NbWMo (11-20) surface (P3m1), 4.5 Å film by PBEsol → average distance from each atom to its closest neighbor 2.573 angstrom, film thickness t from the outermost nuclear positions 2.322 angstrom, minimum interatomic distance 2.543 angstrom
wurtzite zinc telluride (11-20) surface (P63mc), 8.6 Å film by PBEsol → EA 3.24 eV [experiment: ZnTe (zincblende, F-43m): electron affinity 3.53 eV (300 K)]
Heusler Ni2MnSb, Li(Ni) center, 25% Li by PBEsol → average DOS within approximately ±0.4 eV of the Fermi level 0.448 states/eV per atom, spin polarisation near the Fermi level -10.50 %, total spin moment per cell 8.451 μB, highest spin magnetic moment among all atomic sites 3.658 μB
LiSrTiH6 (F-43m), V(Ti)^{×} center, 36-atom cell by revPBE → calculated largest energy gap near the Fermi level 0.393 eV, calculated energy gap between occupied and unoccupied states 0.393 eV
O3-sodium cobalt oxide (R-3m) by r²SCAN → unit-cell parameter a 2.882 angstrom, lattice parameter c 15.48 angstrom, theoretical density 5.098 g/cm³, average distance from each atom to its closest neighbor 2.026 angstrom, minimum interatomic distance 1.932 angstrom [experiment: a = 2.886, c = 15.587 Å (O3-type layered, 300 K, hexagonal setting, synchrotron powder XRD)]
HfTaSe4 (P2/m), 2D form, 3 layers by PBE+D3(BJ) → average DOS within approximately ±0.2 eV of the Fermi level 0.375 states/eV per atom
LiMg7 (P-6m2), under +0.5% of biaxial strain in the (0001) plane by r²SCAN → average DOS within approximately ±0.4 eV of the Fermi level 0.347 states/eV per atom
ordered WS0.25Se1.75 (Cm) by LDA (remark: doubtful: it includes the strain energy of another functional's geometry) → heat of formation -0.59 eV per atom
LaSi2TaO8 (100) surface (I-4m2), 10.3 Å film by PBEsol → ionisation energy 6.98 eV
mercuric sulfate, Au(Hg) center in a sheet, 1 in 4 by PBE → ionisation energy 7.08 eV
CoAg (P-6m2), (11-20) surface, 5.3 Å film by PBE → WF 4.02 eV
ordered Ge0.75Si0.25O2 (C2), Al(Ge) center (site 2 of 2), 1 in 6 by PBEsol+D3(BJ) → total spin moment per cell 1 μB, highest spin magnetic moment among all atomic sites 0.161 μB
ordered Ge0.25Si0.75O2 (C2/m) by LDA → volume per atom 8.1 A^3/atom
CuAu-ordered In0.5Ga0.5Sb (P-4m2) by LDA → bulk modulus K 50 GPa
α-nickel(II) sulfide (11-20) surface (P63/mmc), 8.5 Å film by r²SCAN → WF 5.13 eV
HfSn2S5Se, P(S) center (site 3 of 5) in a sheet, 10% P by PBE → calculated largest energy gap near the Fermi level 0.585 eV, calculated energy gap between occupied and unoccupied states 0.000 eV
Ta2W2Mo (Fmm2), (010) surface, 9.1 Å film by EAM (force field) → surface energy σ 2.24 J m-2
HfNbC2 (Pmmn) by SevenNet-l3i5 (machine-learned potential) → volume per atom 12.0 A^3/atom
InGaAlBN4 (Pm) by SevenNet-l3i5 (machine-learned potential) → volume per atom 10.8 A^3/atom
SnSi2Ge3 (I-4m2) by SevenNet-0 (machine-learned potential) → VRH shear modulus G 18.91 GPa, isotropic Young's modulus in the Voigt–Reuss–Hill (VRH) scheme 51.13 GPa, single-crystal elastic constant C11 83.46 GPa, single-crystal elastic constant C12 42.28 GPa, single-crystal elastic constant C13 45.53 GPa, single-crystal elastic constant C33 84.03 GPa
Nb3As (Pm-3n) by rev-vdW-DF2 (remark: doubtful: it includes the strain energy of another functional's geometry) → heat of formation -0.34 eV per atom
wurtzite ZnO (P63mc), neutral O vacancy, 36-atom cell by r²SCAN → calculated largest energy gap near the Fermi level 2.040 eV, calculated energy gap between occupied and unoccupied states 2.040 eV [experiment: undoped ZnO (hexagonal, P63mc): band gap 3.35 eV]
Hg3S2Te (P3m1), neutral S-on-Te antisite, 24-atom cell, from the pure elements by PBEsol → ΔEf -0.20 eV
Al4InGaTe3Se3, 2D form by revPBE → ionisation energy 5.16 eV
NbCrN (P4/nmm), Bi substituting for Nb, 25% Bi by PBEsol → average DOS within approximately ±0.4 eV of the Fermi level 0.523 states/eV per atom
PdPt3SiGe3 (I4mm) by LDA → average DOS within approximately ±0.4 eV of the Fermi level 0.215 states/eV per atom
CaCu5-type LaCu5 by LDA → heat of formation -0.13 eV per atom [experiment: formation enthalpy -75.7 kJ/mol (298 K)]
Bi2Se (P-3m1), V(Se)^{×} center (6-fold site), 36-atom cell, Se-rich by AM05 (remark: doubtful: it includes the strain energy of another functional's geometry) → ΔEf 0.63 eV
ScAlTaNbO8 (Cm) by MACE-MPA-0+D3(BJ) (machine-learned potential) → VRH shear modulus G 61.97 GPa, isotropic Young's modulus in the Voigt–Reuss–Hill (VRH) scheme 165.4 GPa, highest Gamma-point phonon wavenumber of the calculated cell 880.5 cm-1, formation energy referenced to the Cm phases of Al2TaNbO8 and Sc2TaNbO8 17.50 meV atom⁻¹, VRH Poisson's ratio 0.335, longitudinal sound speed in the polycrystalline material 7.035 km s⁻¹
ilmenite zinc metastannate (0001) surface, 14.3 Å film by PBE → EA 5.14 eV
MoSTe (R3m) by r2SCAN+D3(BJ) → volume per atom 21.2 A^3/atom
ordered GeS0.5Se0.5, 2D form by PBEsol → unit-cell parameter a 3.848 angstrom, b-axis length 4.038 angstrom, vertical distance between the top and bottom atoms 2.497 angstrom